Computed values

rhombohedral In5NP2As2 [R3m], at 3 GPa | PET-MAD-S 1.6+D3(BJ) (machine-learned potential) (remark: without LO-TO splitting) | highest Γ-point phonon frequency: 543 cm⁻¹
CuAl2-type In2Cu [I4/mcm] | PET-OMAD-S (machine-learned potential) (remark: without LO-TO splitting) | highest Γ-point phonon frequency: 166 cm⁻¹
tetragonal CdTiMg2 [P4/mmm] | GGA-PBEsol (remark: not the ground state; without LO-TO splitting) | highest Γ-point phonon frequency: 293 cm⁻¹
tetragonal lanthanum oxybromide [P4/nmm] | GGA-PBEsol (remark: without LO-TO splitting) | highest Γ-point phonon frequency: 444 cm⁻¹
AgZn3InSe5 [P1], on the lattice of AgZn3InS5 | r²SCAN (remark: without LO-TO splitting) | highest Γ-point phonon frequency: 291 cm⁻¹
trigonal Ga4NP2Sb [P3m1] | MACE-MPA-0 (machine-learned potential) (remark: without LO-TO splitting) | highest Γ-point phonon frequency: 484 cm⁻¹
rhombohedral MgBaF2 [R-3m] | GGA-PBEsol (remark: without LO-TO splitting) | highest Γ-point phonon frequency: 366 cm⁻¹
orthorhombic Ru2Ni2SrBaGe4 [C222], on the lattice of BaCaNi2Ru2Ge4 | GGA-PBEsol (remark: without LO-TO splitting) | highest Γ-point phonon frequency: 292 cm⁻¹
orthorhombic NiPtMo2 [Pmm2] | r²SCAN (remark: without LO-TO splitting) | highest Γ-point phonon frequency: 238 cm⁻¹
rhombohedral Ge9Si [R3m] | GGA-PBEsol (remark: without LO-TO splitting) | highest Γ-point phonon frequency: 387 cm⁻¹
tetragonal InScY2N4 [P4/mmm], +3% biaxial strain in the (001) plane | r²SCAN (remark: without LO-TO splitting) | highest Γ-point phonon frequency: 520 cm⁻¹
monoclinic InAcSe2 [P2_1/m], on the lattice of AcInTe2 | GGA-PBEsol (remark: without LO-TO splitting) | highest Γ-point phonon frequency: 152 cm⁻¹
orthorhombic PdTa2 [Fmmm] | GGA-PBEsol (remark: without LO-TO splitting) | highest Γ-point phonon frequency: 176 cm⁻¹
orthorhombic AgLiSe [Cmme] | GGA-PBEsol (remark: without LO-TO splitting) | highest Γ-point phonon frequency: 364 cm⁻¹
4H-germanium, -2.4% uniaxial strain along [11-20] | PET-OMat-S (machine-learned potential) (remark: without LO-TO splitting) | highest Γ-point phonon frequency: 284 cm⁻¹; vs expt.: Ge (Fd-3m): highest zone-centre phonon 300 cm⁻¹ (at room temperature, by Raman spectroscopy, on intrinsic Ge)
hexagonal PbSn2Si [P-6m2], -2% uniaxial strain along [0001] | GGA-PBEsol (remark: without LO-TO splitting) | highest Γ-point phonon frequency: 409 cm⁻¹